DFT (LDA) run on trigonal PbZnSSe in P3m1, No. 156 finished: computed smallest direct gap = 1.058 eV
PBE+D3(BJ) run on CuPt-ordered In0.5Ga0.5Sb, -0.8% equibiaxial strain in (0001) (remark: without LO-TO splitting) finished: highest Γ-point phonon frequency = 214 cm^-1
DFT-PBEsol run on orthorhombic Sb2GaPAs2 in Imm2, No. 44, fixed In2GaPAs2 cell finished: mean nearest-neighbour distance = 2.481 Å, average of the 4 shortest interatomic distances from the Sb site = 2.657 Å
PET-OMat-S (machine-learned potential) run on hexagonal Mo3Ir3Ge2Si in P-6, No. 174 finished: B_0 = 232 GPa
LDA+U run on hexagonal YAu2 in P6/mmm, No. 191, under 3 GPa finished: volume = 20 Å^3/atom
LDA (VWN) run on CdCl2-type NiCl2, +2% (0001) biaxial strain, out-of-plane dimension fixed finished: net spin moment = 0.7 μB/atom
r²SCAN+D3(BJ) run on trigonal HgZnSTe in P3m1, No. 156, -0.75% equibiaxial strain in (0001) (remark: doubtful: the gap is so narrow that the bands may be crossed or inverted) finished: computed smallest direct gap = 0.061 eV
DFT (LDA) run on SrNi2Sb2 in P-4m2 finished: volume = 20 Å^3/atom
RPBE run on orthorhombic FeCoSeTe in Pmm2, No. 25, -1.5% equibiaxial strain in (001) finished: DOS near E_F (about ±0.2 eV) = 0.592 states/eV per atom, average electron speed at the Fermi level = 3.053 10⁵ m/s
DFT-PBEsol run on AlCu in P-6m2, +1% uniaxial strain along [1-100] finished: frequency of the lowest Γ-point optical mode (negative values denote imaginary frequencies) = 181.5 cm^-1
DFT-PBE run on c-BAs (remark: without LO-TO splitting) finished: highest Γ-point phonon frequency = 679 cm^-1 [measured: highest zone-centre phonon = 698 cm⁻¹ (zinc blende, single crystal, 294 K, Raman spectroscopy)]
DFT (r2SCAN) run on tetragonal CSi7 in I-42m, No. 121 finished: computed smallest direct gap = 0.588 eV
GFN1-xTB (tight binding) run on WMoS4 in Cm, -1.2% biaxial strain in the (100) plane (remark: doubtful) finished: electron band mass = 1.05 m_e
DFT-PBE run on SiO2 in R32 (remark: without LO-TO splitting) finished: highest Γ-point phonon frequency = 1123 cm^-1 [measured: SiO2 (rutile (stishovite), P42/mnm): highest zone-centre phonon = 967 cm⁻¹ (Raman scattering)]
TPSS run on monoclinic ordered Ta0.5Nb0.5C in C2/m, No. 12, atomic ordering with C2/m symmetry (remark: doubtful: it includes the strain energy of another functional's geometry) finished: formation energy from the elements = -0.7 eV per atom
PBE0@PBE run on Ga3PAs2 in Cc, +2.25% biaxial strain in the (010) plane, other dimensions held finished: computed electronic band gap = 1.9 eV
PW91 run on Rb2Cu2Ti2PN3 in Fmm2 finished: computed smallest direct gap = 0.972 eV
PET-OMat-S (machine-learned potential) run on orthorhombic Co2CTe in Pmn21, No. 31 finished: G_Hill = 44.32 GPa, Young's modulus (Voigt–Reuss–Hill average) = 120.1 GPa
DFT-PBE run on InAlBi2 in R-3m, on the lattice of InAlSb2 finished: DOS near E_F (about ±0.2 eV) = 0.553 states/eV per atom, average electron speed at the Fermi level = 8.832 10⁵ m/s
DFT (LDA) run on orthorhombic Fe5Ni3 in Cmmm, No. 65 (remark: doubtful) finished: computed electronic band gap = 0.0 eV
HSEsol run on trigonal Cu2InGaO4 in P-3m1, No. 164 finished: computed electronic band gap = 1.6 eV
DFT (LDA) run on trigonal CaMg2Sb2 in P-3m1, No. 164, fixed CaMg2Bi2 cell finished: computed electronic band gap = 0.7 eV
DFT-PBEsol run on In2AlAsSb2 in P3m1, +2% biaxial strain in the (0001) plane finished: volume = 32 Å^3/atom
SevenNet-0 (machine-learned potential) run on Sr3ZrIrO7 in I4mm finished: volume = 15 Å^3/atom